formula; symmetry; system; measured; theory; remark; result
wurtz-stannite MgCu2SiSe4; -; -; -; DD-r2SCANH; -; calculated band-gap energy 2.33 eV
bismuth oxytelluride (Bi2O2Te); I4/mmm; +1.6% (110) biaxial strain; -; PBEsol; -; atomic volume 20.3 Å^3/atom
RbIn4I5; I4/m; +2.25% biaxial strain in the (001) plane; -; PBE0+SOC; -; "calculated lowest direct bandgap 3.125 eV; strain energy per atom 4.242 meV per atom; average of the two in-plane principal stresses (tension taken as positive) 0.611 GPa"
Al3InS6; Cm; -; -; r2SCAN; -; atomic volume 25.6 Å^3/atom
Cu2HgPbS4; I-42m; +1% (001) biaxial strain; -; PET-OMat-S (machine-learned potential); -; atomic volume 22.9 Å^3/atom
ScAlN2; R-3m; under 8 GPa pressure; -; CHGNet 0.3.0+D3(BJ) (machine-learned potential); -; atomic volume 9.3 Å^3/atom
ZrMoS2Te2; P3m1; -; -; HSE06; doubtful: it includes the strain energy of another functional's geometry; ΔE_f -0.82 eV atom⁻¹
wurtzite cadmium selenide; P63mc; -1.5% [11-20] uniaxial strain; "unstrained CdSe (P63mc): electronic permittivity = 6, thermal conductivity = 9 W/(m K) (295 K), refractive index = 2.5 (single crystal, at 10000 nm); unstrained CdSe (hexagonal, P63mc): thermal conductivity = 6.9 W/(m K) (single crystal, along c); unstrained CdSe (hexagonal, point group 6mm, P63mc): thermal conductivity = 6.2 W/(m K) (single crystal, in the basal plane, 293 K)"; r2SCAN; doubtful; "⟨ε_∞⟩ 6.401; mean phonon thermal conductivity κ_ph at a temperature of 300 K 7.690 W/m·K; basal-plane (⊥ c) lattice thermal conductivity at room temperature 7.499 W/m·K; lattice contribution to the c-axis thermal conductivity at room temperature 8.071 W/m·K; mean phonon thermal conductivity κ_ph at room temperature, excluding phonon-isotope scattering 7.886 W/m·K; static refractive index n(0) averaged over directions 2.530"
CsClF; I4/mmm; -; -; TPSS; -; calculated band-gap energy 3.33 eV
Mo3TeS2Se3; Cm; -; -; HISS+SOC; doubtful: it includes the strain energy of another functional's geometry; mixing energy relative to MoSSe and MoTeSe in the Cm structure 1.58 meV per atom
Pt3S2Se4; Cm; -; -; rVV10; -; calculated band-gap energy 0.00 eV
MgLaPdSi2; I-4m2; -; -; PBEsol; -; ΔE_f -0.80 eV atom⁻¹
NbPd2Al; P4/mmm; -; -; LDA; -; atomic volume 14.5 Å^3/atom
GeBi2Te4; R-3m; +1.5% strain along [1-100], no Poisson relaxation; unstrained GeBi2Te4 (R-3m): band gap = 0.18 eV; rVV10; -; calculated band-gap energy 0.48 eV
strontium molybdate (SrMoO4); I41/amd; -; "SrMoO4 (I41/a): thermal conductivity = 4.04 W/(m K) (in the basal plane, 295 K, quoted from Flournoy and Brixner 1965); SrMoO4 (tetragonal, I41/a): thermal conductivity = 4 W/(m K) (single crystal, along a, 300 K), thermal conductivity = 4.2 W/(m K) (single crystal, along c, 300 K)"; PBEsol; -; "min. optical phonon freq. at Γ (imag. as negative) 64.15 cm^-1; mean phonon thermal conductivity κ_ph at a temperature of 300 K 3.211 W/m·K; basal-plane (⊥ c) lattice thermal conductivity at room temperature 2.804 W/m·K; lattice contribution to the c-axis thermal conductivity at room temperature 4.027 W/m·K; mean phonon thermal conductivity κ_ph at room temperature, excluding phonon-isotope scattering 3.226 W/m·K"
SrAuPtSi2; I-4m2; with the lattice vectors of SrAuCuSi2; -; HSE12s+SOC; -; near-Fermi-level density of states (DOS, window half-width ≈ 0.2 eV) 0.382 states/eV per atom
NiV; Pm-3m; -; -; HSE06; -; atomic volume 12.6 Å^3/atom
Cd4Hg2S3TeSe2; Cm; -3.6% (001) biaxial strain, out-of-plane dimension fixed; -; HSE06; -; calculated band-gap energy 0.75 eV
HfNbSi2As2; P4mm; -; -; PET-OMat-S (machine-learned potential); -; atomic volume 17.2 Å^3/atom
BaSr3Ag4Se6; Cm; -; -; SevenNet-0 (machine-learned potential); -; K_0 39 GPa
YMoN3; Ama2; +1.5% biaxial strain in the (010) plane, other dimensions held; -; PBEsol; doubtful; "⟨ε_∞⟩ 8.484; static refractive index n(0) averaged over directions 2.913"
Tl2PdO2; Cmc21; -; -; PBEsol; -; K_0 29 GPa
BaSrIn2Al2; P4mm; -; -; PBEsol; -; "near-Fermi-level density of states (DOS, window half-width ≈ 0.4 eV) 0.356 states/eV per atom; highest phonon frequency at q = 0 for the cell used in the calculation 242.2 cm^-1"
SiGe5P6; Cm; -; -; HSE06+D3(BJ); -; "near-Fermi-level density of states (DOS, window half-width ≈ 0.4 eV) 0.027 states/eV per atom; highest phonon frequency at q = 0 for the cell used in the calculation 500.6 cm^-1; mixing energy relative to SiP and GeP in the R-3m structure 1.801 meV per atom"
Mn2CoAl; F-43m; -1% uniaxial strain along [001]; -; PBEsol+SOC; -; "maximum local spin moment 3.050 μ_B; largest magnitude of the atomic orbital moment μ_L 0.059 μ_B"
K2PdS2; Cmc21; -; -; PBEsol; -; calculated lowest direct bandgap 1.517 eV
In2AlGaS2Te2; Pm; -; -; PBEsol; -; "isotropic aggregate V_S 1.906 km s⁻¹; θ_D from the mean sound velocity 214.4 K; hole effective mass (harmonic mean over directions) 0.639 m₀"
V4LiCuC2; P-6m2; on the lattice of V4AuCuC2; -; WC; -; calculated band-gap energy 0.00 eV
TiGe3C4; R3m; -; -; PET-OMat-S (machine-learned potential); -; "single-crystal elastic constant C44 61.57 GPa; Poisson's ratio (Voigt–Reuss–Hill average) 0.253; longitudinal sound speed in the polycrystalline material 7.383 km s⁻¹; isotropic aggregate V_S 4.245 km s⁻¹; θ_D from the mean sound velocity 604.4 K"
Cd2HgSSe2; P3m1; -; -; Stillinger-Weber (force field); -; "single-crystal elastic constant C44 26.59 GPa; Poisson's ratio (Voigt–Reuss–Hill average) 0.278; longitudinal sound speed in the polycrystalline material 3.870 km s⁻¹; isotropic aggregate V_S 2.147 km s⁻¹; θ_D from the mean sound velocity 237.8 K"
Rb2PbSe2O8; R-3m; -; -; r2SCAN-L; -; atomic volume 16.3 Å^3/atom
CeCuOSe; P4/nmm; -; -; PBEsol; -; atomic volume 16.6 Å^3/atom